DFT results

monoclinic In2GaAlP4 in #6, neutral point defect V_Ga (site 1 of 2), supercell of 32 atoms | HSE06 | calculated widest gap near the Fermi level: 1.621 eV | calculated gap between filled and empty levels: 0.000 eV; vs measured: undoped Al0.25Ga0.25In0.5P (alloy, F-43m): band gap = 2.25 eV (disordered alloy, at direct-indirect crossover composition)
triclinic MnBiVO5 in #2, point defect W_V, 1 out of 4 | HSE06 | calculated widest gap near the Fermi level: 2.307 eV | calculated gap between filled and empty levels: 2.307 eV | net spin moment of the cell: 1 μB | largest spin moment on one atom: 4.395 μB; vs measured: undoped MnBiVO5 (P-1): band gap = 1.8 eV (powder, diffuse reflectance)
tetragonal distrontium stannate in #138, point defect Ti_Sn, 1 out of 4 | r2SCAN | calculated widest gap near the Fermi level: 3.648 eV | calculated gap between filled and empty levels: 3.648 eV; vs measured: undoped Sr2SnO4 (Cmce): optical gap = 4.6 eV (roughly, at an unstated temperature, by optical absorption)
tetragonal germanium oxide | GW (G₀W₀@r2SCAN) | calculated widest gap near the Fermi level: 4.272 eV | calculated gap between filled and empty levels: 4.272 eV; vs measured: band gap = 4.68 eV (rutile, 10 K, optical absorption)